First-principles data

Crystal, Space group, Case, experiment, Functional, Result
AgNa3O, #221, -, -, r2SCAN meta-GGA, volume 19.4 Å³/atom
AgRbTe, #129, -, -, GGA-PBE, net magnetic moment 0.00 μB/atom
O12Pb2Th5, #12, nonmagnetic calculation, -, r²SCAN+rVV10, volume 16.4 Å³/atom
Hf2LuO8Ta, #3, -, -, DD-r²SCANH with spin-orbit coupling, theoretical band gap 6.80 eV
BCuS2, #14, -, "BCuS2 (I-42d): band gap 3.61 eV (powder, UV-Vis diffuse reflectance)", HSE06 hybrid DFT, theoretical least direct gap 2.42 eV
antiperovskite Ca3SnO, Pm-3m, "(110) surface, another cut", -, GGA-PBE, surface energy 1.22 J/m2
GdH4Mo3Nb2, #123, -, -, r2SCAN meta-GGA, largest atomic moment 6.91 μB; magnetisation 0.70 T; size of the spin polarisation at Fermi level 34 %; lead of parallel spins over the best other order 1 meV per magnetic atom
tetragonal tungsten bronze Ba3O15Ta5, -, -, -, r2SCAN meta-GGA, net magnetic moment 0.00 μB/atom
Sb7Zr10, #162, nonmagnetic calculation, -, r2SCAN meta-GGA, volume 22.4 Å³/atom
Mn2MoO4, #15, -, -, r²SCAN+U+rVV10, volume 11.8 Å³/atom
ClH2P, #62, -, -, r²SCAN+rVV10, volume 16.6 Å³/atom
Na3LaAs2, P-3m1, -, -, r2SCAN meta-GGA, net magnetic moment 0.00 μB/atom
Ba4Cu3O12Te, #12, -, -, r2SCAN meta-GGA, net magnetic moment 0.00 μB/atom
TiZr8, #189, -, -, r2SCAN meta-GGA, net magnetic moment 0.00 μB/atom
rhombohedral perovskite cesium germanium iodide, -, -, -, rev-vdW-DF2, density 4.61 g/cm³; energy above competing phases 8 meV/atom
Ca2IrN3, #107, -, -, GGA-PBE, volume 15.8 Å³/atom
As2SrZn2, #139, -, -, r2SCAN meta-GGA, formation energy -0.74 eV/atom
GaCrCl3, Cc, -, -, r²SCAN+U, net magnetic moment 0.80 μB/atom
Al2MgPd, #225, -, -, r2SCAN meta-GGA, net magnetic moment 0.00 μB/atom
zinc-blende beryllium selenide, #216, -, -, "diffusion Monte Carlo on cohesion (with LDA's fixed nodes, against r²SCAN+rVV10)", correction by diffusion Monte Carlo to the cohesive energy -0.29 eV per atom
VO(OH), Cmc21, -, -, r²SCAN+U+rVV10, formation energy -2.00 eV/atom
Br6SiTl2, #225, -, -, GGA-PBE, theoretical least direct gap 1.50 eV
CoFeO4V, #8, -, -, r2SCAN meta-GGA, formation energy -1.90 eV/atom
LiO4TcV, #8, -, -, r²SCAN+U, formation energy -2.19 eV/atom